First-principles data

In the lab, SnPdMgLi (F-43m) shows a volume of 16.54 Å³/atom (diffraction). Within r2SCAN, SnPdMgLi (space group No. 216) is found to have an average volume per atom of 17 Å³/atom.

Within PBE, NbZrHf₂O₈ (space group No. 25) (+2% (001) biaxial strain) is found to have an a-axis length of 3.663 Å, a unit cell dimension b of 3.663 Å, a c-axis length of 10.32 Å, a ρ of 8.024 g/cm3, a mean NN distance of 2.082 Å and a smallest first-neighbour distance of oxygen of 2.065 Å.

Within WC+SOC, AgW (space group No. 65) is found to have a N(E) within ~0.2 eV of EF of 0.697 states/eV per atom and an average Fermi velocity of 5.102 10⁵ m/s.

ZnGaInO₄ (space group No. 160) ((0001) in-plane biaxial strain of +2.4%, no out-of-plane cell relaxation) was studied in PBE, where its energy relative to the unstrained structure equals 13.90 meV atom⁻¹ and its average in-plane stress (σxx + σyy)/2 (tensile > 0) equals 7.094 GPa.

Within LDA, ordered Mg₀.₅Zn₀.₅O (space group No. 166) is found to have a ΔEf of -2.2 eV per atom.

Within GFN1-xTB (tight binding), ordered W₀.₇₅Mo₀.₂₅Se₂ (space group No. 187) is found to have a hole effective mass mh* harmonically averaged over directions of 0.798 mₑ.

Within LDA, ZnBaRb₂F₆ (space group No. 123) (remark: doubtful) is found to have a hole effective mass mh* harmonically averaged over directions of 0.821 mₑ.

Within PBEsol, WVN₂ (space group No. 164) (constrained to the CrWN₂ lattice) is found to have a mean NN distance of 2.068 Å and an average nearest-neighbor distance at the 6-coordinate V site of 2.044 Å.

Within SevenNet-l3i5 (machine-learned potential), ordered SnS₀.₅Se₀.₅ (space group No. 123) (constrained to the Cd₂SSe lattice) is found to have an elastic tensor component C44 of 1.67 GPa.

When unstrained BaCl2 (Fm-3m) is measured, the volume is 32.95 Å³/atom (diffraction). Within PBEsol, Fe2P-type BaCl₂ (uniaxial strain ε = -3% along [0001]) is found to have an average volume per atom of 28 Å³/atom.

hexagonal Na₂CO₃ ((0001) in-plane biaxial strain of +4.5%, no out-of-plane cell relaxation) was studied in PBE, where its energy relative to the unstrained structure equals 19.13 meV atom⁻¹ and its average in-plane stress (σxx + σyy)/2 (tensile > 0) equals 5.026 GPa.

Within PBE, Ge5Si7 (space group Cm) (-0.5% biaxial strain in the (001) plane) is found to have a computed VBM–CBM gap of 0.6 eV.